silicon diiodide(0001) (R-3m, No. 166) by r2SCAN+D4 → VBM depth below vacuum 5.47 eV
lithium metagallate (I-42d, No. 122), temperature: 300 by r2SCAN → lattice thermal conductivity along the c axis at room temperature (BTE, r2SCAN) 32.35 W m-1 K-1 [lab value: LiGaO2 (Pna21): thermal conductivity 17 W/(m K) (single crystal, 295 K, 3-omega)]
Ni2Co3Ti5Li3Ge5 (I-4m2, No. 119), temperature: 600, bands: hse06, doping: 21 by Boltzmann transport at a constant relaxation time (r2SCAN's bands fitted to HSE06's, with spin-orbit coupling) → Seebeck coefficient at 600 K and a hole concentration of 10²¹ cm⁻³ in the constant relaxation time approximation 234 μV/K, m*_cond (p = 10²¹ cm⁻³, T = 600 K) 2.79 mₑ, Nv*K* (p = 10²¹ cm⁻³, T = 600 K) 3.5, maximum p-type power factor at 600 K (τ = 10 fs) 55.3 μW/(cm K²), (S²σ)_max for hole doping along the highest-PF axis (CRTA, τ = 10 fs, T = 600 K) 70.4 μW/(cm K²), p-type power factor anisotropy at 600 K (best-axis peak over worst-axis value at the same doping) 2.8
IrOs2Si4 (I4_1/a, No. 88) by r2SCAN → computed energy gap 0.00 eV